According to PBE0, KCO₂F (Cm, monoclinic) has a magnetic moment of 0.00 μB per atom.
At the r2SCAN meta-GGA level, RbCr₅Se₈ (P2/m, monoclinic) shows a volume of 23.6 Å³ per atom.
According to r2SCAN+U, CaMn₃Al₄O₁₂ (Im3̄, cubic) has a bulk modulus of 219 GPa.
According to r2SCAN+rVV10, KCoCl₄ (C2/c, monoclinic) has a formation energy of -1.36 eV per atom.
According to r2SCAN+rVV10, Cs₃Th₂Cl₉ (P6₃/mmc, hexagonal) has a density of 4.21 g/cm³ and a cohesive energy of 4.27 eV/atom.
According to r2SCAN meta-GGA, Ba(BF₄)₂ (Fm3̄m, cubic) has a formation energy of -3.47 eV per atom.
At the r2SCAN+rVV10 level, KVO₃ (Pbcm, orthorhombic) shows a shear modulus of 15 GPa and a Young's modulus of 39 GPa.
According to r2SCAN meta-GGA, CsNi₃O₆ (R3̄, rhombohedral) has a density of 4.63 g/cm³ and a cohesive energy of 4.35 eV/atom.
According to r2SCAN meta-GGA, NaHS (Cc, monoclinic) has a formation energy of -0.81 eV per atom. As measured, NaHS (R-3m) has a formation enthalpy of -238.9 kJ/mol (298.15 K).
At the r2SCAN+rVV10 level, Ca₂AuBi (P2₁/m, monoclinic) shows a shear modulus of 28 GPa and a Young's modulus of 70 GPa.
At the DFT-LDA level, Ti₄NbOs₂Cu (P4/mmm, tetragonal) shows a formation energy of -0.36 eV per atom.
At the r2SCAN+rVV10 level, MnNi4Be2Bi (P4/nmm) shows a magnetic moment of 0.00 μB per atom.
At the DFT (PBE) level, MnCrSe2 (P-3m1) shows a magnetic moment of 0.25 μB per atom.
According to rev-vdW-DF2, HS₂Br₃ (P1, triclinic) has a magnetic moment of 0.00 μB per atom.
According to r2SCAN meta-GGA, CrVO₄ (Cmmm, orthorhombic) has a largest atomic moment of 2.08 μB, a magnetisation of 0.61 T, a size of the spin polarisation at Fermi level of 100 % and a lead of parallel spins over the best other order of 28 meV per magnetic atom. In experiments on CrVO4 (Cmcm), the ordered moment is 2.1 μB (for Cr, 4.2 K).
According to r2SCAN+rVV10, TlHf₂Te₆ (Amm2, orthorhombic) has a volume of 30.6 Å³ per atom.
At the r2SCAN meta-GGA level, LiYS₂ (Cm, monoclinic) shows a formation energy of -2.06 eV per atom.
At the r2SCAN meta-GGA level, Ti₃Sb (P6₃/mmc, hexagonal) shows a calculated band gap of 0.00 eV. In the lab, Ti3Sb (phase not stated) shows a band gap of 0 eV (a metal, no gap).
According to HSE06 hybrid DFT, BaHo₂NiO₅ (Immm, orthorhombic) has a volume of 13.4 Å³ per atom. Experimentally, BaHo2NiO5 (Immm) has a volume of 13.66 Å³/atom (diffraction).
According to r2SCAN meta-GGA, YScIn (Pnma, orthorhombic) (spin polarization neglected) has a shear modulus of 29 GPa and a Young's modulus of 75 GPa.
At the r2SCAN meta-GGA level, Sr₂CuPtO₅ (Cmmm, orthorhombic) shows a density of 7.26 g/cm³, an energy above competing phases of 97 meV/atom, a cohesive energy of 4.79 eV/atom and a states at Fermi level of 0.28 per eV per atom.
At the r2SCAN+rVV10 level, NiCrO3 (R3c) shows a lead of parallel spins over the best other order of 25.6 meV per magnetic atom.
At the G₀W₀@r2SCAN level, K₂ZnS₂ (Ibam, orthorhombic) shows a calculated excess of the least direct gap over the band gap by G0W0, before the exciton of 0.00 eV.
At the r2SCAN meta-GGA level, MnCr₄VS₈ (P2/m, monoclinic) shows a magnetic moment of 0.00 μB per atom.
According to DFT (PBE), BaLaPt₂ (Fm3̄m, cubic) has a density of 10.61 g/cm³, an energy above competing phases of 149 meV/atom, a cohesive energy of 5.13 eV/atom and a states at Fermi level of 0.51 per eV per atom.
According to r2SCAN+D3, SbAsF₈ (P1, triclinic) has a formation energy of -2.35 eV per atom.
At the r2SCAN+U level, BeCoF₄ (Cmcm, orthorhombic) shows a volume of 11.0 Å³ per atom.
According to r2SCAN+rVV10, AcPtSb (P63mc) has a magnetic moment of 0.00 μB per atom.
According to r2SCAN+rVV10, KB₃O₅ (P2₁/c, monoclinic) has a volume of 10.8 Å³ per atom.
At the DFT (PBE) level, Sc₃Zr (Pm3̄m, cubic) shows a density of 3.93 g/cm³, an energy above competing phases of 51 meV/atom, a cohesive energy of 4.60 eV/atom and a states at Fermi level of 1.61 per eV per atom.
At the r2SCAN meta-GGA level, GdBiO3 (P3m1) shows a density of 9.22 g/cm³ and a cohesive energy of 5.41 eV/atom.
According to r2SCAN meta-GGA, Sc₃NbH₈ (Pm3̄m, cubic) has a volume of 8.6 Å³ per atom.